Calculated properties

formula  space group  system  functional  remark  result  measured
zinc-blende GaSb  F-43m  +2.4% biaxial strain in the (111) plane, other dimensions held  hybrid DFT (HSE06)  -  theoretical minimum direct energy gap 0.354 eV  unstrained GaSb (zincblende, F-43m): band gap 0.81 eV (4 K)
SnPt$_2$Se$_6$  P-3m1, trigonal  (0001) plane strained biaxially by +1%  rVV10  without LO-TO splitting  highest-frequency Γ mode without LO–TO splitting 222 cm⁻¹  -
Rb3InH6  Fm-3m  -  DFT-PBEsol  -  wavenumber of the lowest-lying optical phonon at the Brillouin zone centre (negative if imaginary) -281.7 cm⁻¹; orientationally averaged electronic relative permittivity ε$_r$,∞ 3.535; directionally averaged long-wavelength refractive index 1.880; n$_e$ − n$_o$ 0.000  -
Y$_4$ZnSi$_3$  P4/mmm, tetragonal  -  mBEEF  doubtful: it includes the strain energy of another functional's geometry  formation energy per atom -0.43 eV atom⁻¹  -
TaTiNb$_4$Si$_4$  P4/m, tetragonal  -  DFT (r2SCAN)  -  formation energy per atom -0.76 eV atom⁻¹  -
Ga4BP4Sb  R3m  at 6 GPa  DFT-PBEsol  without LO-TO splitting  highest-frequency Γ mode without LO–TO splitting 564 cm⁻¹  -
Nb$_2$IrPt$_5$  I4/mmm, tetragonal  -  DFT (r2SCAN)  without LO-TO splitting  highest-frequency Γ mode without LO–TO splitting 171 cm⁻¹  -
Si  P2$_1$/m, monoclinic  at 8 gigapascals  DFT-PBEsol  doubtful: the gap is so narrow that the bands may be crossed or inverted  theoretical minimum direct energy gap 0.100 eV  Si (phase not stated) at ambient pressure: smallest direct gap 3.4 eV (4.2 K, at the Γ point)
RuPdP  F-43m, cubic  -  DFT-PBEsol  -  single-crystal elastic constant C44 58.91 GPa; isotropic Poisson ratio (VRH) 0.328; speed of sound (longitudinal, polycrystalline) 6.199 km s⁻¹; transverse wave speed c$_T$ in a polycrystalline solid 3.136 km s⁻¹; elastic Debye temperature θ$_D$ 433.2 K  -
Al$_4$Se$_3$SCl$_4$  P1, triclinic  -  revTPSS  -  directional harmonic mean hole mass ⟨1/m$_h$*⟩⁻¹ 1.576 m_0  -
ZnHgSi2O6  R3  -  GW (G0W0@r²SCAN)  -  theoretical bandgap energy 3.88 eV  -
Ba$_3$Mn$_2$O$_8$  R-3m, rhombohedral  -  LDA+U  -  maximum spin magnetic moment on a single atom 1.746 Bohr magnetons  -
LiScPb$_2$O$_6$  R3, rhombohedral  -  DFT (r2SCAN)  -  mean atomic volume 12.6 Å³ per atom  -
NiPdAg$_2$O$_4$  P2/m, monoclinic  -  hybrid DFT (HSE06)  -  electron band mass 0.60 m_0  -
V2CGe  R3m  -  SevenNet-0 (machine-learned potential)  -  elastic Debye temperature θ$_D$ 389.4 K  -
Y$_5$InN$_6$  P2/m, monoclinic  (010) plane strained biaxially by +2.4%  GW (G0W0@r²SCAN)  -  theoretical minimum direct energy gap 1.232 eV  -
Ca$_2$Si$_3$  C2/m, monoclinic  -  DFT-PBEsol  -  mean atomic volume 22.2 Å³ per atom  -
NiAgCu$_3$Al$_2$  Cm, monoclinic  -  DFT-PBEsol  doubtful: the cell and its end members may not have kept one structure  formation energy referenced to the C2/m phases of Ag$_2$Cu$_3$Al$_2$ and Ni$_2$Cu$_3$Al$_2$ 17.86 meV per atom  -
ScPt$_2$Zn  I4/mmm, tetragonal  uniaxial strain ε = -2.25% along [100]  hybrid DFT (HSE06)  -  mean atomic volume 15.6 Å³ per atom  -
Y2Cu2Te3S  Cm  -  PET-MAD-S 1.6 (machine-learned potential)  -  compression modulus 57 GPa  -
HfPtNiZn  F-43m, cubic  -  DFT (LDA)  -  formation energy per atom -0.67 eV atom⁻¹  -
BaMgPtGe$_2$  I-4m2, tetragonal  -  WC  doubtful: it includes the strain energy of another functional's geometry  formation energy per atom -0.67 eV atom⁻¹  -
SrHfO$_3$  Cmcm, orthorhombic  (010) in-plane biaxial strain of +3%, no out-of-plane cell relaxation  DFT-PBEsol  without LO-TO splitting  highest-frequency Γ mode without LO–TO splitting 760 cm⁻¹  -
stannite Cu2MnSnSe4  I-42m  +2% biaxial strain in the (001) plane, other dimensions held  hybrid DFT (HSE06)  doubtful  theoretical bandgap energy 0.68 eV  unstrained Cu2MnSnSe4 (kesterite, I-4): band gap 0.88 eV (direct)